Calculated properties

* BaK3Cl5 [Pmm2]: r2SCAN meta-GGA atomic volume 31.2 Å³ per atom
* TiCu4As2P2 [P3m1]: r2SCAN+rVV10 atomic volume 15.7 Å³ per atom
* ScZn3AgSe5 [P3m1]: r2SCAN+rVV10 atomic volume 22.1 Å³ per atom
* PdNiMg5O8 [Immm]: HSE06 hybrid DFT atomic volume 9.7 Å³ per atom
* HoIr3B [Pm-3m]: r2SCAN meta-GGA atomic volume 14.7 Å³ per atom
* TlMg2OsO6 [R3]: HSE06 hybrid DFT atomic volume 11.2 Å³ per atom
* MgGa2GeN4 [Pc]: r2SCAN meta-GGA atomic volume 11.5 Å³ per atom
* Y4Cu3WO12 [P21212]: r2SCAN+U atomic volume 12.9 Å³ per atom
* Pd2S [Pmma]: r2SCAN+rVV10 atomic volume 16.3 Å³ per atom
* Ru2VB [Cmcm]: r2SCAN meta-GGA atomic volume 11.4 Å³ per atom
* In3FeCaO4 [Cm]: r2SCAN meta-GGA atomic volume 14.1 Å³ per atom
* AgP2 [P21/c]: r2SCAN meta-GGA atomic volume 18.9 Å³ per atom; vs experiment: volume = 18.76 Å³/atom (diffraction)
* Ti4B2N [P-3m1]: r2SCAN meta-GGA atomic volume 11.7 Å³ per atom
* Ba3Ti2S6 [I4/mmm]: HSE06 hybrid DFT atomic volume 26.6 Å³ per atom
* TiPdS2 [R3m]: r2SCAN+rVV10 atomic volume 17.0 Å³ per atom
* SiSe [P-1]: r2SCAN+rVV10 atomic volume 24.8 Å³ per atom
* AlCoSi [P21/m]: r2SCAN meta-GGA atomic volume 13.4 Å³ per atom
* BaAlBO3F2 [P-62c]: r2SCAN meta-GGA atomic volume 12.1 Å³ per atom; vs experiment: BaAlBO3F2 (P63/m): volume = 12.12 Å³/atom (diffraction)
* ClF·HF [P21]: rev-vdW-DF2 atomic volume 14.6 Å³ per atom
* H3O15Ru3S2 [R3m]: r2SCAN+rVV10 atomic volume 11.0 Å³ per atom
* VWB2 [I41md]: r2SCAN meta-GGA atomic volume 9.7 Å³ per atom
* ZrCuLaN2 [P21/m]: r2SCAN meta-GGA atomic volume 14.2 Å³ per atom
* Nb3C3Sb [R3m]: r2SCAN meta-GGA atomic volume 12.9 Å³ per atom
* BaSbTe3 [P21/m]: r2SCAN meta-GGA atomic volume 37.0 Å³ per atom; vs experiment: BaSbTe3 (P212121): volume = 35.51 Å³/atom (diffraction)
* BAsO3 [P-1]: r2SCAN+rVV10 atomic volume 13.0 Å³ per atom
* TiMg3O5 [R-3m]: r2SCAN meta-GGA atomic volume 10.3 Å³ per atom
* Al2SeF4 [Amm2]: r2SCAN+rVV10 atomic volume 15.7 Å³ per atom
* AlCuYP [R3m]: r2SCAN+rVV10 atomic volume 20.2 Å³ per atom
* Nb2Te3 [C2/m]: r2SCAN+rVV10 atomic volume 24.8 Å³ per atom
* Sn4Cs10Te3 [I-42m]: r2SCAN+rVV10 atomic volume 48.1 Å³ per atom
* Zr2O6C [P-1]: r2SCAN+rVV10 atomic volume 11.5 Å³ per atom
* RhSi3 [Cmce]: r2SCAN meta-GGA atomic volume 15.1 Å³ per atom